* CdAu3 [I4/mmm], -1% uniaxial strain along [110]: PBEsol volume 17.5 Å³/atom [experiment: unstrained CdAu3 (P4/mmm): volume 17.46 Å³/atom (diffraction)]
* titanium(III) oxide chloride (TiOCl) [Pmmn], -0.75% uniaxial strain along [010]: r2SCAN+rVV10 (remark: doubtful: the average over energy may be far from the value at the Fermi level itself, and can even change the other way) density of states within about 0.2 eV of the Fermi level 0.507 states/eV per atom
* BaCaSr2Zn2Bi4 [Cm], +1.5% biaxial strain in the (001) plane: HSE06 computed smallest direct gap 0.263 eV
* MoRbTeO6 [P312]: r2SCAN density of states within about 0.4 eV of the Fermi level 0.181 states/eV per atom
* Be2Cd3Se4Te [R3m]: HISS computed smallest direct gap 1.252 eV
* SrO [Pm-3m], at 5 GPa: r2SCAN computed smallest direct gap 3.275 eV [experiment: SrO (phase not stated) at ambient pressure: smallest direct gap 5.79 eV (2 K, at X)]
* Ru2PtNiBa2Ge4 [P-4m2], +1.5% biaxial strain in the (001) plane: r2SCAN (remark: doubtful) energy relative to the unstrained cell 3.934 meV/atom
* In6AuAgTi8 [I4/mmm]: r2SCAN formation energy -0.23 eV/atom
* AlCr4N3 [P6_3/mmc]: BLYP density of states within about 0.4 eV of the Fermi level 0.718 states/eV per atom, spin polarisation near the Fermi level 51.99 %, largest spin moment on one atom 2.469 μB
* C6H16CoN10O8 [P-1], +2.4% biaxial strain in the (001) plane: r2SCAN+rVV10 magnetic moment 0.07 μB/atom
* Al3NiNb2 [P6_3/mmc], +2.4% biaxial strain in the (10-10) plane, other dimensions held: HSE06 density of states within about 0.4 eV of the Fermi level 0.317 states/eV per atom
* MgCd2Cl6 [C2/m]: rVV10 formation energy -1.55 eV/atom
* AgY2Mg [Fm-3m]: WC (remark: doubtful: it includes the strain energy of another functional's geometry) energy relative to the P4/mmm structure 44.62 meV/atom
* ZrNbSiGe [Pmmm], +0.5% biaxial strain in the (100) plane: PBEsol volume 17.1 Å³/atom
* V2MgO5 [Cmcm]: HSE12 computed band gap 4.30 eV
* Cu4Pd3 [Immm]: EAM (force field) (remark: doubtful: it relaxed to a cell whose proportions differ from the given one's by over 8%) bulk modulus 141 GPa
* CrPd8 [I4/mmm], spins ferromagnetic: PBEsol+SOC density of states within about 0.4 eV of the Fermi level 1.357 states/eV per atom, largest spin moment on one atom 2.548 μB, largest orbital moment on one atom, in size 0.050 μB
* NaLiRaSnSe4 [I-4]: PET-MAD-S 1.6 (machine-learned potential) volume 29.9 Å³/atom
* Pd3Co [Pmmn]: SevenNet-l3i5 (machine-learned potential) volume 14.6 Å³/atom
* lanthanum hexaboride (LaB6) [P4/mmm], on the lattice of PuB6: HSE06 computed band gap 0.00 eV
* rock-salt tantalum(IV) carbide, -0.8% uniaxial strain along [110]: HSE06 density of states within about 0.2 eV of the Fermi level 0.250 states/eV per atom, mean Fermi velocity 11.94 10⁵ m/s, energy relative to the unstrained cell 1.189 meV/atom, uniaxial stress, positive in tension -4.431 GPa
* RhMnZr2 [Cmmm]: r2SCAN density of states within about 0.2 eV of the Fermi level 0.337 states/eV per atom
* SnPdTeSe3 [P2_1], +2% uniaxial strain along [010], other dimensions held: rev-vdW-DF2 (remark: doubtful: the gap is so narrow that the bands may be crossed or inverted) computed smallest direct gap 0.462 eV
* Fe4Si3Ge3 [C222]: PBEsol formation energy -0.35 eV/atom